WC run on tin dioxide [P42/nmc] finished: computed VBM–CBM gap = 0.61 eV [measured: SnO2 (P42/mnm): band gap = 3.6 eV (300 K, optical)]
r2SCAN0 run on LiLa4CuO8 [Cmmm] finished: computed VBM–CBM gap = 3.65 eV
PET-OMat-S (machine-learned potential) run on B27 titanium monosilicide, -2.4% [100] uniaxial strain finished: E_strain = 4.425 meV per atom, σ_uniaxial (tensile > 0) = -3.928 GPa
DFT-PBEsol run on Mg3CdZn2Te6 [P3m1] finished: hole conductivity effective mass (directional harmonic mean) = 0.331 m0, GH = 14.30 GPa, E_VRH = 38.41 GPa, C11 = 60.60 GPa, C12 = 32.37 GPa
PET-MAD-S 1.6 (machine-learned potential) run on ZrTi3N4 [Cmmm], +1.6% biaxial strain in the (001) plane finished: volume = 10.4 Å^3/atom
GLLB-SC run on Cu4OCl2 [I4/mmm] finished: computed VBM–CBM gap = 1.13 eV
DFT-PBEsol run on HfZr [P-6m2] finished: volume = 22.0 Å^3/atom
DFT-PBE run on Pt2Ge [P63/mmc] finished: volume = 15.9 Å^3/atom
SCAN run on cubic perovskite BaNbO3 finished: volume = 14.1 Å^3/atom [measured: volume = 13.18 Å³/atom (diffraction)]
DFT-PBEsol run on HfRhGe [P-62m] finished: E_form = -0.93 eV/atom
DFT-PBEsol run on NiCuIn [P3m1], pressurized to 5 GPa finished: volume = 13.5 Å^3/atom
DFT-PBEsol run on Sn4As3 [R-3m], +2.4% [1-100] uniaxial strain finished: volume = 24.9 Å^3/atom [measured: unstrained Sn4As3 (R-3m): volume = 24.76 Å³/atom (diffraction)]
DFT-PBEsol run on LiBiV2O7 [C2] (remark: doubtful) finished: CBM effective mass = 1.95 m0
GW (G0W0 from LDA) run on InGa2P3 [P3m1], biaxial ε∥ = +1%, (0001) plane finished: computed Eg (direct) = 1.582 eV
DFT (LDA) run on ScRuGe [P-62m] finished: electronic density of states near the Fermi level (within about 0.2 eV) = 0.305 states/eV per atom
DFT-PBEsol run on CuCo5S8 [F-43m] finished: electronic density of states near the Fermi level (within about 0.4 eV) = 0.556 states/eV per atom
DFT (LDA) run on Ga3TeSeS, ultrathin sheet, ε_biax = +0.75% in plane finished: hole conductivity effective mass (directional harmonic mean) = 0.215 m0, E_strain = 0.820 meV per atom, mean in-plane stress (σxx + σyy)/2 (negative in compression) = 0.700 N/m
PET-OMat-S (machine-learned potential) run on tungsten mononitride [P63/mmc], biaxial ε∥ = +3%, (0001) plane finished: E_strain = 41.51 meV per atom, mean in-plane stress σ∥ (positive = tensile) = 20.11 GPa
DFT-PBEsol run on Zn3SeTe2 [P-3m1] finished: E_form = -0.23 eV/atom
DFT-PBE run on Pb2TiSnO6 [Pmm2], -0.5% [100] uniaxial strain finished: longest Pb–neighbour distance in the first coordination sphere = 2.880 Å, mean transverse normal strain = 0.514 %
DFT-r2SCAN run on GeIn2Te4, ultrathin sheet, ε_biax = -0.75% in plane finished: mean nearest-neighbour distance = 2.904 Å, vertical distance between the top and bottom atoms = 10.44 Å, distance from indium to the closest atom in its first coordination shell = 2.859 Å, longest In–neighbour distance in the first coordination sphere = 3.177 Å
MACE-MPA-0 (machine-learned potential) run on HAlO2 [R3m] finished: volume = 8.0 Å^3/atom [measured: HAlO2 (Pnma): volume = 7.37 Å³/atom (diffraction)]
DFT-PBEsol run on ordered Sc0.75Al0.25N [C2/m] finished: GH = 157.1 GPa, E_VRH = 380.3 GPa, isotropic Poisson ratio (VRH) = 0.210, longitudinal sound velocity vl (polycrystalline) = 9.985 km s⁻¹, vt (polycrystal) = 6.046 km s⁻¹
optB86b-vdW run on SnGeBi4Te8, ultrathin sheet, uniaxial strain of -1% in the sheet plane, transverse to the shortest primitive vector (remark: doubtful) finished: electron affinity = 4.92 eV
DFT-PBEsol run on K2PdF4 [P4/mmm] finished: lowest zone-center optical phonon frequency (negative if imaginary) = 101.9 cm^-1, average high-frequency dielectric constant = 2.320, polarization-averaged long-wavelength refractive index = 1.523
DFT-r2SCAN run on Hf2CP [R-3m] finished: computed VBM–CBM gap = 0.00 eV
DFT-PBEsol run on ordered InAs0.5Sb0.5 [Pmn21] finished: E_form = -0.12 eV/atom
DFT-PBEsol run on Co2Pd2Mn [R3m] finished: electronic density of states near the Fermi level (within about 0.2 eV) = 1.093 states/eV per atom, near-EF spin polarization = -30.20 %, highest spin moment of any atom = 3.316 μ_B
DFT-PBE run on SnGaSbTe4, sheet finished: mean nearest-neighbour distance = 2.995 Å, vertical distance between the top and bottom atoms = 10.77 Å, a-axis length = 4.284 Å, mean bond length between the Ga site and its 6 nearest neighbours = 2.960 Å
revTPSS run on double perovskite La2CrFeO6 [R-3], -1% [0001] uniaxial strain (remark: not the ground state) finished: computed VBM–CBM gap = 0.00 eV
revPBE run on nickeline (NiAs) [P63/mmc] finished: electronic density of states near the Fermi level (within about 0.2 eV) = 0.602 states/eV per atom, average band velocity magnitude at EF = 5.227 10⁵ m/s
DFT-r2SCAN run on ScGa2Al3N6 [C2/m] finished: crystal density = 5.261 g/cc, mean nearest-neighbour distance = 2.034 Å, a-axis length = 5.114 Å, b-axis lattice constant = 8.874 Å, unit-cell edge length c = 5.145 Å, angle β between the conventional lattice vectors a and c = 109.1 °